formula	symmetry	case	functional	result	lab value
MgFe6Ge6	P6/mmm	-	PBE	largest on-site spin moment 1.670 Bohr magnetons	ordered moment = 1.59 μB (for Fe, powder neutron diffraction)
SrLaGaO4	I4mm	under biaxial strain of +1.5% in the (110) plane	PET-OMat-S+D3(BJ) (machine-learned potential)	strain energy 4.942 meV/atom; mean in-plane stress (negative in compression) 3.831 GPa	-